We ran DFT-PBE on perovskite LaTiO3 (#62) and found that its ρ is 6.234 g cm⁻³, its average nearest-neighbor distance ⟨d_NN⟩ is 2.113 angstrom, its unit cell dimension a is 5.663 angstrom, its cell parameter along the b axis is 7.923 angstrom, its unit-cell parameter c is 5.575 angstrom and its average distance from the Ti site to its 6 nearest neighbors is 2.027 angstrom. As measured, it has a = 5.616, b = 7.915, c = 5.634 Å (diffraction, on the paper's own axes).
When matlockite-type SrFCl (+3% [100] uniaxial strain) is calculated with DFT-PBEsol, the unit-cell parameter c is 6.815 angstrom, the ρ is 4.022 g cm⁻³, the average nearest-neighbor distance ⟨d_NN⟩ is 2.648 angstrom, the minimum first-shell distance around Cl is 3.022 angstrom, the longest Cl–X distance (X = first-shell neighbor) is 3.534 angstrom and the mean ε_trans is -0.825 %. Experimentally, unstrained SrFCl (P4/nmm) has a = 4.126, c = 6.958 Å.
We ran SevenNet-0 (machine-learned potential) on orthorhombic Pt10 Sn3 Zn3 (#38) (+2.4% (100) biaxial strain) and found that its strain energy per atom is 4.918 meV/atom and its mean in-plane stress (negative in compression) is 1.930 GPa.
When α-cristobalite SiO2 (P41212) (-1.2% biaxial strain in the (001) plane) is calculated with HSE06@PBE, the theoretical energy band gap is 7.39 eV. Measurements on unstrained SiO2 (phase not stated) find a band gap of 8.8 eV.
We ran PBE+SOC on a sheet of Sb2S3 and found that its theoretical smallest direct gap is 0.946 eV.
When monoclinic Pt1 S4 Ta1 (#10) is calculated with rev-vdW-DF2, the V/N is 19.9 Å^3/atom.
When trigonal Co1 O1 S1 Zn1 (#156) is calculated with DFT-PBEsol, the V/N is 14.6 Å^3/atom.
We ran DFT-PBEsol on YIn2BN4 (Cm) (at 6 GPa) and found that its unit cell dimension a is 11.73 angstrom, its cell parameter along the b axis is 3.184 angstrom, its unit-cell parameter c is 4.994 angstrom, its ρ is 6.866 g cm⁻³, its average nearest-neighbor distance ⟨d_NN⟩ is 1.881 angstrom and its first-shell ⟨d⟩ at the In site is 2.183 angstrom.
We ran DFT-PBE on cubic ZrO2 (Fm-3m) and found that its V/N is 11.2 Å^3/atom. As measured, ZrO2 (Fm-3m) has a volume of 11.34 Å³/atom (diffraction).
We ran GW (G₀W₀@PBEsol) on tetragonal Hf1 O4 Zr1 (#115) and found that its theoretical energy band gap is 6.00 eV.
We ran DFT-PBE on rutile NbO2 and found that its V/N is 12.0 Å^3/atom. Experimentally, NbO2 (I41/a) has a volume of 11.71 Å³/atom (diffraction).
When Ta3Mn2Ga6 (Pmmn) is calculated with DFT-PBE, the total magnetic moment per atom is 0.39 μB/atom.
We ran DFT (r2SCAN) on YBa2Cu3O7 (Pmmm) (+3% uniaxial strain along [100]) and found that its theoretical energy band gap is 0.00 eV.
We ran DFT-PBE on a 2D form of S1 Se2 Sn2 Te1 and found that its average nearest-neighbor distance ⟨d_NN⟩ is 2.711 angstrom, its vertical height h between the lowest and highest atoms is 3.456 angstrom, its unit cell dimension a is 3.888 angstrom, its cell parameter along the b axis is 6.719 angstrom and its average distance from the Sn site to its 6 nearest neighbors is 2.764 angstrom.
When tetragonal C1 Ge1 Sn2 (#115) is calculated with DFT-PBE, the E_f is 0.63 eV atom⁻¹.
When Cu2Cd3P10 (R3m) (+1% uniaxial strain along [1-100]) is calculated with DFT-PBEsol, the m_h* (harmonic average over directions) is 0.304 m_0, the strain energy per atom is 0.713 meV/atom and the uniaxial stress (tension positive) is 1.259 GPa.
When cubic Ba2 O6 Ti1 Zr1 (#225) is calculated with HSEsol, the theoretical energy band gap is 3.79 eV. Experiment gives Ba2 O6 Ti1 Zr1 (alloy, Pm-3m) a band gap of 3.3 eV (diffuse reflectance).
When tetragonal Pb2 S1 Se3 Sn2 (#139) (under 1.5 GPa pressure) is calculated with DFT (r2SCAN), the V/N is 27.0 Å^3/atom.
When SrCaZr2O6 (P4/mmm) is calculated with DFT-PBEsol, the theoretical energy band gap is 3.28 eV.
We ran PBE+D3(BJ) on Bi3SbSeTe5 (Cm) (-1% biaxial strain in the (100) plane) and found that its strain energy per atom is 1.389 meV/atom and its mean in-plane stress (negative in compression) is -0.693 GPa.
When rhombohedral Ge2 Hf1 Si1 (#160) is calculated with WC (remark: doubtful), the average DOS within approximately ±0.2 eV of the Fermi level is 0.314 states/eV per atom.
When hexagonal C1 Ta1 (#194) (under 3 GPa pressure) is calculated with DFT (r2SCAN) (remark: doubtful: it includes the strain energy of another functional's geometry), the H − H_B1 is 169.9 meV/atom.
When tetragonal Ag2 K1 P1 S4 (#121) is calculated with DFT-PBE, the lowest zone-center optical phonon frequency (negative if imaginary) is 24.07 cm-1.
When FeCoPdNi (Pmmm) (-3% uniaxial strain along [100]) is calculated with DFT-PBEsol, the longest Fe–X distance (X = first-shell neighbor) is 2.604 angstrom and the mean ε_trans is 1.250 %.
When orthorhombic As1 Nb1 O4 (#33) (uniaxial ε_[001] = +2.4%, ε_⊥ = 0) is calculated with GLLB-SC, the m_h* (harmonic average over directions) is 4.451 m_0.
We ran revPBE on cubic SrTiO3 (under 6 GPa pressure) and found that its V/N is 12.0 Å^3/atom. Measurements on SrTiO3 (Pm-3m) at ambient pressure find a volume of 11.85 Å³/atom (diffraction).
When a 2D form of In1 Sb1 Se1 Te2 is calculated with DFT-PBE, the theoretical smallest direct gap is 0.686 eV.
We ran GLLB-SC on orthorhombic Al2 As3 Ga1 (#44) (under 1.5 GPa pressure) and found that its theoretical smallest direct gap is 2.712 eV.
When BiVSe4 (P-6m2) (+1% biaxial strain in the (0001) plane) is calculated with PBE+D3(BJ), the unit cell dimension a is 3.535 angstrom, the unit-cell parameter c is 12.88 angstrom, the ρ is 6.859 g cm⁻³, the average nearest-neighbor distance ⟨d_NN⟩ is 2.718 angstrom, the minimum first-shell distance around Se is 2.550 angstrom and the longest Se–X distance (X = first-shell neighbor) is 2.885 angstrom.
When trigonal K1 Na1 Pb7 (#156) is calculated with DFT-PBE, the unit cell dimension a is 6.855 angstrom, the unit-cell parameter c is 7.937 angstrom, the ρ is 7.777 g cm⁻³ and the average nearest-neighbor distance ⟨d_NN⟩ is 3.414 angstrom.
When fluorite-type PtGa2 (#225) is calculated with DFT-PBEsol, the V/N is 17.3 Å^3/atom. When it is measured, the volume is 17.21 Å³/atom (diffraction).
When trigonal Al1 As2 P1 (#164) is calculated with SevenNet-0 (machine-learned potential) (remark: doubtful: it includes the strain energy of another functional's geometry), the E_f is -0.05 eV atom⁻¹.